Computed values

* rhombohedral PtAgCu₂ (space group R-3m): EAM (force field) (remark: without LO-TO splitting) highest Γ-point phonon frequency 238 cm-1
* rhombohedral RuCo₃ (space group R-3m), -1% biaxial strain in the (0001) plane: DFT-PBEsol lattice parameter along the a axis 2.510 Å, c-axis length 24.36 Å, density ρ 10.42 g cm⁻³, mean nearest-neighbour distance 2.454 Å, shortest center-to-vertex distance in the Co coordination polyhedron 2.435 Å, maximum first-shell bond length around cobalt 2.554 Å
* SnSi3O8 (space group C2): mBJ electron band mass 1.19 m_0
* trigonal TiNbS₄ (space group P3m1): PBE+D3(BJ) density ρ 4.023 g cm⁻³, mean nearest-neighbour distance 2.437 Å, lattice parameter along the a axis 3.337 Å, c-axis length 11.52 Å, average of the 6 shortest interatomic distances from the Nb site 2.469 Å
* monoclinic Ge₂Sb₂Se₅ (space group Cm), -0.8% biaxial strain in the (010) plane: optB88-vdW (remark: doubtful: the gap is so narrow that the bands may be crossed or inverted) theoretical minimum vertical band gap 0.212 eV
* triclinic Sn₂Ge₂SeS₂Te (space group P1): DFT-PBEsol ΔEf -0.28 eV per atom
* monoclinic MnFe₂ (space group C2/m), -1.2% uniaxial strain along [001]: DFT-PBEsol D(E) averaged from about 0.4 eV below to about 0.4 eV above EF 1.150 states/eV per atom, maximum atom-resolved spin moment 1.380 μ_B, energy relative to the unstrained structure 1.850 meV per atom, uniaxial stress (tension positive) -4.635 GPa
* epsilon-InSe (space group P-6m2): DFT (LDA) minimum optical phonon frequency ω_min at the Γ point (imaginary modes negative) 23.99 cm-1
* rhombohedral Sc₂InAlO₆ (space group R3), on the lattice of Sc2GaAlO6: DFT-PBEsol (remark: doubtful) direction-averaged hole mass mh (harmonic mean) 2.540 m_0
* orthorhombic Zr₂NbRu₃Si₃ (space group Amm2), -3% uniaxial strain along [010]: PET-OMAD-S (machine-learned potential) mean atomic volume 15.0 A^3/atom
* HP3-SiS₂: revPBE mean atomic volume 24.4 A^3/atom; vs measured: volume 21.34 Å³/atom (diffraction)
* Fe2SbTe (space group P-6m2), -1.6% uniaxial strain along [0001]: DFT-HSE06 maximum atom-resolved spin moment 2.528 μ_B
* Ga₄Te₂SeS, ultrathin sheet: DFT-PBEsol theoretical minimum vertical band gap 1.476 eV
* hexagonal GaNbC₂ (space group P6₃mc), +3% biaxial strain in the (11-20) plane, other dimensions held: WC (remark: doubtful: the gap is so narrow that the bands may be inverted) electron band mass 0.35 m_0
* orthorhombic TaMoGeSi₃ (space group Amm2), -1.5% biaxial strain in the (001) plane: DFT-PBEsol D(E) averaged from about 0.2 eV below to about 0.2 eV above EF 0.269 states/eV per atom, energy relative to the unstrained structure 8.969 meV per atom, mean biaxial stress (tension positive) -6.749 GPa
* rhombohedral Ni₃C: DFT-PBE ΔEf 0.03 eV per atom; vs measured: Ni3C (hexagonal, R-3c): formation enthalpy 36 kJ/mol, or 0.0933 eV/atom (298 K)